Calculated properties

Formula; Symmetry; Functional; Remark; Result; measured
Al5Ga3O12; #161; DFT-HSE06; -; "computed smallest valence-to-conduction band separation at the same k-point 6.41 eV; computed Eg^SOC 6.32 eV"; -
TiZrPb2O6; #107; DFT-HSE06; -; computed smallest valence-to-conduction band separation at the same k-point 3.87 eV; -
BiNbO4; Pnna; DFT-r2SCAN; -; computed smallest valence-to-conduction band separation at the same k-point 3.54 eV; BiNbO4 (P-1): band gap = 3.36 eV (powder, diffuse reflectance)
AgInSi2O6; C2/c; DFT-HSE06; -; "computed smallest valence-to-conduction band separation at the same k-point 3.82 eV; computed Eg^SOC 3.70 eV; density ρ 5.17 g cm⁻³; formation energy with respect to competing phases 28 meV/atom"; -
In2O3; R-3; DFT-HSE06; -; "computed smallest valence-to-conduction band separation at the same k-point 2.58 eV; computed Eg^SOC 2.54 eV"; "In2O3 (Ia-3): optical gap = 3.75 eV (direct, undoped); In2O3 (cubic bixbyite, Ia-3): band gap = 2.9 eV"
CuHoBaTe3; #63; DFT-HSE06; 4f levels left out; "computed smallest valence-to-conduction band separation at the same k-point 1.49 eV; computed Eg^SOC 0.99 eV"; -
PrHSe; #194; DFT-HSE06; 4f levels left out; computed smallest valence-to-conduction band separation at the same k-point 2.70 eV; -
NaMg2InTe4; I-42m; DFT-HSE06; -; "computed smallest valence-to-conduction band separation at the same k-point 2.68 eV; computed Eg^SOC 2.40 eV"; -